{"formula": "Ga4AlAs3Sb2", "sg": "R3m", "xc": "r2SCAN", "V/N [A^3/atom]": 25.2}
{"formula": "BiSbAs2", "sg": "R3m", "case": "-1% uniaxial strain along [1-100]", "xc": "r2SCAN+D3(BJ)", "V/N [A^3/atom]": 27.9}
{"formula": "Ir5Co3", "sg": "P4/mmm", "xc": "BEEF-vdW", "remark": "doubtful", "V/N [A^3/atom]": 13.3}
{"formula": "Hf2SnSiO8", "sg": "Cmm2", "xc": "HSE06", "V/N [A^3/atom]": 11.0}
{"formula": "Pd5Ge", "sg": "C2/m", "xc": "BEEF-vdW", "V/N [A^3/atom]": 15.7}
{"formula": "LaSc2In3Te6", "sg": "Cm", "xc": "PET-OMat-S (machine-learned potential)", "V/N [A^3/atom]": 33.7}
{"formula": "AuAlTe2", "sg": "I-42d", "xc": "r2SCAN+SOC", "V/N [A^3/atom]": 29.9}
{"formula": "PdAu4Sn", "sg": "C2/m", "case": "biaxial ε∥ = +2.25%, (010) plane", "xc": "r2SCAN+SOC", "V/N [A^3/atom]": 17.9}
{"formula": "Ti3N", "sg": "R-3c", "xc": "vdW-DF2", "V/N [A^3/atom]": 14.5}
{"formula": "SnPt3Ge2", "sg": "P6/mmm", "xc": "HSE06", "V/N [A^3/atom]": 18.8}
{"formula": "sodium tetrahydridogallate", "sg": "F-43m", "experiment": "NaGaH4 (Cmcm): volume 13.32 Å³/atom (diffraction)", "xc": "PBEsol", "V/N [A^3/atom]": 12.8}
{"formula": "AlScInN3", "sg": "P2/m", "xc": "r2SCAN", "V/N [A^3/atom]": 10.8}